First-principles data

We ran DFT (LDA) on a free-standing 2D crystal of SnSSe (Cm) (2-layer-thick film) and found that its theoretical smallest direct gap is 0.763 eV.
When LaMnSi$_{2}$ (Cmcm) is calculated with RPBE, the density of states within about 0.2 eV of the Fermi level is 0.388 states/eV per atom, the spin polarisation near the Fermi level is -14.86 % and the largest spin moment on one atom is 1.982 μB. Experimentally, it has an ordered moment of 2.07 μB (for Mn, 2 K, neutron powder diffraction).
When the L12 Ag$_{3}$Au(1 1 1) surface (Pm$\bar{3}$m) (4.8 Å thick film) is calculated with DFT-PBE, the work function is 4.8 eV.
We ran DFT-r2SCAN on the C54 TiGe$_{2}$(0 1 0) surface (8.7 Å thick film) and found that its density of states within about 0.2 eV of the Fermi level is 0.500 states/eV per atom.
When a free-standing 2D crystal of Hf$_{2}$ZrS$_{6}$ (C2/m) (number of layers: 1) is calculated with HSE06@PBE, the electron affinity is 4.8 eV.
We ran DFT-PBE on the (001) surface of baddeleyite-type TiO2 (P21/c) (5.0 Å film) and found that its mean distance to the nearest neighbour is 1.815 Å, its distance between the film's outermost nuclei is 4.211 Å and its shortest distance between two atoms is 1.781 Å.
We ran DFT (LDA) on the (110) surface of SnGe5 (C2/m) (7.9 Å film, hydrogen-capped) and found that its electron affinity is 3.8 eV.
When the Li$_{4}$AgCl$_{5}$(1 0 0) surface (I4/mmm) (7.5 Å thick film) is calculated with DFT-HSE06, the ionization energy is 7.3 eV.
When W2Mo (Cmmm) is calculated with DFT-PBE, the density of states within about 0.2 eV of the Fermi level is 0.524 states/eV per atom.
When ordered Rb$_{3}$P$_{0.5}$As$_{0.5}$ (P$\bar{6}$m2) is calculated with DFT-PBE, the volume is 43 Å³/atom.
We ran DFT-PBE on the neutral V$_\text{Te}$ defect (site 6 of 6) in a sheet of Bi$_{2}$InSbTe$_{6}$ (supercell of 20 atoms) (remark: doubtful) and found that its work function is 4.7 eV.
We ran DFT-PBE on the Bi$_\text{Pb}$ defect in A15 Nb$_{3}$Pb (Pm$\bar{3}$n) (substitution level 1/8) and found that its lattice constant a is 5.368 Å, its mean distance from the doped site to its 12 nearest neighbours is 3.003 Å and its change in volume per atom is 0.058 %.
We ran PET-OMat-S+D3(BJ) (machine-learned potential) on HfZr$_{2}$Se$_{6}$ (R$\bar{3}$) and found that its energy of formation is -1.3 eV/atom.
When the Sn$_\text{In}$ defect (4-fold site) in InAlO$_{3}$ (Cm) (Sn doping level: 25%) is calculated with DFT-PBE, the theoretical widest gap near the Fermi level is 1.505 eV and the theoretical gap between filled and empty levels is 0.000 eV.
We ran MACE-MPA-0 (machine-learned potential) on ordered Sn$_{3}$Mg$_{0.5}$Zn$_{0.5}$O$_{4}$ (P1) and found that its bulk modulus is 27 GPa.
We ran DFT (LDA) on a free-standing 2D crystal of CuSnO$_{2}$ (P4mm) (2-layer-thick film) (remark: doubtful) and found that its work function is 5.6 eV.
We ran DFT-PBEsol on NaScHgCd (P4mm) and found that its bulk modulus is 38 GPa.
We ran rSCAN on the neutral V$_\text{O}$ defect in Fe$_{2}$O$_{3}$ (R$\bar{3}$c) (supercell of 40 atoms) and found that its density of states within about 0.4 eV of the Fermi level is 0.508 states/eV per atom, its spin polarisation near the Fermi level is -14.40 %, its net spin moment of the cell is 46.16 μB and its largest spin moment on one atom is 3.712 μB.
When the Rb$_{2}$SnF$_{6}$(10$\bar{1}$0) surface (P$\bar{3}$m1) (10.7 Å thick film) is calculated with DFT-PBE, the ionization energy is 7.4 eV.
When the Sb$_\text{Zn}$ defect in ordered Cd$_{0.75}$Zn$_{0.25}$S (P3m1) ((0001) biaxial strain ε$_{∥}$ = -2.4% (ordered-cell indexing), 1 of 4 sublattice sites) is calculated with DFT (LDA), the theoretical gap between filled and empty levels is 0.000 eV.
When the (001) surface of scheelite-type YVO4 (I41/a) (11.3 Å film) is calculated with revPBE, the theoretical band gap is 2.7 eV. Experiment gives bulk YVO4 (zircon, I41/amd) a band gap of 3.8 eV (single crystal, optical absorption and reflectance).
When ordered In$_{0.25}$Ga$_{0.75}$P$_{0.75}$Sb$_{0.25}$ (P1) is calculated with PBEsol+D3(BJ), the theoretical band gap is 0.4 eV.
When GeSiN$_{2}$O (Cc) is calculated with HSE06@PBE, the theoretical smallest direct gap is 5.543 eV.
When the Sb$_\text{Ge}$ defect (site 1 of 2) in ordered Ge$_{1.5}$Si$_{1.5}$N$_{4}$ (C2) (substitution level 1/6) is calculated with DFT-PBEsol, the largest spin moment on one atom is 0.159 μB.